Simulation summary

crystal  symmetry  system  method  remark  result  observed
MgZn7O8  R3m  -  PBE  -  a 3.270 Å; c-axis lattice parameter 63.97 Å; crystallographic density Dx 5.128 g/cm³; mean nearest-neighbor separation 2.000 Å  -
MoReS4  P-6m2  -  LDA  doubtful: it includes the strain energy of another functional's geometry  formation energy from the elements -0.8 eV/atom  -
aluminum antimonide  F-43m  biaxially strained by +1.6% in the (001) plane  PBEsol  -  calculated minimum direct band gap 1.231 eV  unstrained AlSb (F-43m): smallest direct gap 2.22 eV
Pd4Si3Sn2  Amm2  -  r2SCAN  -  crystallographic density Dx 7.025 g/cm³; mean nearest-neighbor separation 2.451 Å; a 2.981 Å; unit cell dimension b 9.408 Å; c-axis lattice parameter 12.60 Å; average Sn-site bond length (11 nearest neighbors) 3.273 Å  -
Pt3Cu  Pmmm  -  PBEsol  -  mean atomic volume 14 Å3/atom  -
AsGaInN  R3m  -  PET-MAD-S 1.6 (machine-learned potential)  -  formation energy from the elements -0.2 eV/atom  -
AuLi3  P4/mmm  -  PET-OMat-S (machine-learned potential)  -  formation energy from the elements 0.0 eV/atom  -
PTO  P4mm  -  LDA  doubtful  average electron effective mass 0.73 m0  -
AlCsO4Si  Pnc2  -  SevenNet-l3i5 (machine-learned potential)  -  mean atomic volume 17 Å3/atom  AlCsO4Si (Pna21): volume 16.22 Å³/atom (diffraction)
beta-quartz germania  -  -  PET-OMat-S (machine-learned potential)  -  mean atomic volume 17 Å3/atom  GeO2 (P42/mnm): volume 9.20 Å³/atom (diffraction)
ordered TaAs0.5P0.5  Imm2  -  PBE  -  mean atomic volume 17 Å3/atom  -
Au2Li  Cmmm  -  SevenNet-l3i5 (machine-learned potential)  -  max. Γ phonon freq. (computed cell) 410.9 cm^-1  -
AuFeNi2  Pmma  -  PBEsol  -  mean atomic volume 12 Å3/atom  -
TlGaBi2  P4/mmm  -  PBE  -  formation energy from the elements 0.1 eV/atom  -
Pb2TiNbO6  P4/mmm  -  MACE-MPA-0 (machine-learned potential)  -  mean atomic volume 13 Å3/atom  -
Co4AlSiO8  F-43m  +2.4% uniaxial strain along [111], other dimensions held  PBE  -  mean nearest-neighbor separation 1.821 Å; distance from oxygen to the closest atom in its first coordination shell 1.684 Å; longest O–neighbour distance in the first coordination sphere 1.797 Å  -
Zn2SnGeO6  R3  -  MACE-MPA-0 (machine-learned potential)  without LO-TO splitting  maximum zone-center phonon frequency (no LO-TO splitting) 665 cm^-1  -
Zr2GeSiO8  P3m1  -  PW91  -  calculated minimum direct band gap 3.696 eV  -
MoP  P63/mmc  started as NiAs type  PBEsol  -  average DOS within approximately ±0.2 eV of the Fermi level 0.425 states/eV per atom; Fermi velocity averaged over the Fermi surface 5.955 10⁵ m/s; energy relative to the WC-type phase 57.05 meV per atom  -
zincblende Si0.5Ge0.5  -  -  revTPSS  without LO-TO splitting  maximum zone-center phonon frequency (no LO-TO splitting) 409 cm^-1  Si0.5Ge0.5 (diamond-type random alloy, Fd-3m): highest zone-centre phonon 490 cm⁻¹ (film, 300 K, Raman scattering)
Ti3HfCP3  R3m  -3% uniaxial strain along [0001]  PBE  -  average DOS within approximately ±0.2 eV of the Fermi level 0.504 states/eV per atom; strain energy per atom 7.139 meV per atom; uniaxial tensile stress (negative in compression) -5.006 GPa  -
HfZrS4  P2/m  +2% biaxial strain in the (100) plane  r²SCAN+rVV10  -  calculated minimum direct band gap 1.221 eV  -
AlN3ScY  P3m1  -  LDA  doubtful: it includes the strain energy of another functional's geometry  formation energy from the elements -1.8 eV/atom  -
SnGe2SiO8  P2/m  +0.5% biaxial strain in the (001) plane  MACE-MPA-0 (machine-learned potential)  -  mean atomic volume 10 Å3/atom  -